{"formula": "monoclinic SnGeSiN4", "sg": "Cm, no. 8", "case": "+1% biaxial strain in the (001) plane", "xc": "PET-OMat-S+D3(BJ) (machine-learned potential)", "volume [Å3/atom]": 11}
{"formula": "orthorhombic Mn2Co2N", "sg": "Cmmm, no. 65", "xc": "PBE", "volume [Å3/atom]": 10}
{"formula": "tetragonal Mn6In2CN", "sg": "P4/mmm, no. 123", "case": "-1% biaxial strain in the (001) plane", "xc": "PBEsol", "volume [Å3/atom]": 11}
{"formula": "orthorhombic FePI", "sg": "Pmn2_1, no. 31", "case": "+2% uniaxial strain along [010]", "xc": "MACE-MPA-0 (machine-learned potential)", "remark": "doubtful: it relaxed to a cell whose proportions differ from the given one's by over 8%", "volume [Å3/atom]": 20}
{"formula": "tetragonal ordered Mg0.2Zn0.8O", "sg": "I-4m2, no. 119", "xc": "SevenNet-0 (machine-learned potential)", "volume [Å3/atom]": 12}
{"formula": "trigonal ZnSiN2", "sg": "P3m1, no. 156", "xc": "PET-OMat-S (machine-learned potential)", "volume [Å3/atom]": 11}
{"formula": "rhombohedral TaWMoN3", "sg": "R3, no. 146", "case": "-1.5% biaxial strain in the (0001) plane", "xc": "optB88-vdW", "volume [Å3/atom]": 10}
{"formula": "TiTa2NbN4", "sg": "R3m", "xc": "PBE", "volume [Å3/atom]": 11}
{"formula": "monoclinic ordered Cd0.25Zn0.75S", "sg": "Pm, no. 6", "xc": "Stillinger-Weber (force field)", "volume [Å3/atom]": 21}
{"formula": "orthorhombic TiWO5", "sg": "Pmn2_1, no. 31", "case": "-1.2% biaxial strain in the (001) plane", "xc": "PBE", "volume [Å3/atom]": 13}
{"formula": "triclinic Li2CuW2O8", "sg": "P-1, no. 2", "case": "-1.5% uniaxial strain along [100]", "experiment": "unstrained Li2CuW2O8 (P-1): volume 10.64 Å³/atom (diffraction)", "xc": "PET-OMat-S (machine-learned potential)", "volume [Å3/atom]": 11}
{"formula": "hexagonal ordered Na0.5Li0.5S", "sg": "P6_3/mmc, no. 194", "case": "-1.5% biaxial strain in the (0001) plane", "xc": "WC", "volume [Å3/atom]": 19}
{"formula": "MoP", "sg": "P-6m2", "experiment": "volume 14.35 Å³/atom (diffraction)", "xc": "PET-OMat-S (machine-learned potential)", "volume [Å3/atom]": 14}
{"formula": "ScInAl2N4", "sg": "I-42m", "xc": "PET-OMat-S (machine-learned potential)", "volume [Å3/atom]": 13}
{"formula": "B1 AgBr", "case": "at 2 GPa", "experiment": "AgBr (Fm-3m) at ambient pressure: volume 24.04 Å³/atom (diffraction)", "xc": "SevenNet-l3i5 (machine-learned potential)", "volume [Å3/atom]": 24}
{"formula": "rhombohedral KLaTe2", "sg": "R-3m, no. 166", "experiment": "volume 38.36 Å³/atom (diffraction)", "xc": "PBEsol", "volume [Å3/atom]": 38}
{"formula": "rhombohedral Al4Ga3P5As2", "sg": "R3m, no. 160", "xc": "PET-OMat-S (machine-learned potential)", "volume [Å3/atom]": 22}
{"formula": "monoclinic ordered W0.25Mo0.75Te2", "sg": "Pm, no. 6", "xc": "PBE+D3(BJ)", "volume [Å3/atom]": 24}
{"formula": "Sn7Si", "sg": "P3m1", "case": "+1.5% biaxial strain in the (10-10) plane", "xc": "GFN1-xTB (tight binding)", "volume [Å3/atom]": 33}
{"formula": "beta-AlPt", "xc": "PET-OMat-S (machine-learned potential)", "volume [Å3/atom]": 15}
{"formula": "SrCaGaTaO6", "sg": "I-4", "case": "+1.2% biaxial strain in the (001) plane", "xc": "r²SCAN", "volume [Å3/atom]": 12}
{"formula": "HfNi5", "sg": "F-43m", "case": "-3% uniaxial strain along [110]", "xc": "PBE", "volume [Å3/atom]": 12}
{"formula": "ψ-Au3In2", "xc": "MACE-MPA-0 (machine-learned potential)", "volume [Å3/atom]": 22}
{"formula": "tetragonal La2CoO4", "sg": "I4/mmm, no. 139", "case": "+2% biaxial strain in the (001) plane", "experiment": "unstrained La2CoO4 (Cmce): volume 13.50 Å³/atom (diffraction)", "xc": "SevenNet-l3i5 (machine-learned potential)", "volume [Å3/atom]": 14}